Simulation summary

- Hf$_{2}$SiGe in Pmmm, #47: LDA atomic volume 17.2 Å³ per atom
- SnO$_{2}$ in C2/c, #15: MACE-MPA-0 (machine-learned potential) atomic volume 17.0 Å³ per atom; vs measured: SnO2 (P42/mnm): volume = 11.92 Å³/atom (diffraction)
- cubic SrHfO3 in Pm-3m: r²SCAN atomic volume 13.8 Å³ per atom
- CdZrO$_{2}$Br$_{2}$ in P4mm, #99, at a pressure of 2 GPa: LDA atomic volume 17.1 Å³ per atom